DFT results

YSc2InN4 (P4/mmm) | PBE | bulk modulus K: 175 GPa
rock-salt InN (Fm-3m) | revPBE | bulk modulus K: 150 GPa [expt.: bulk modulus = 170 GPa]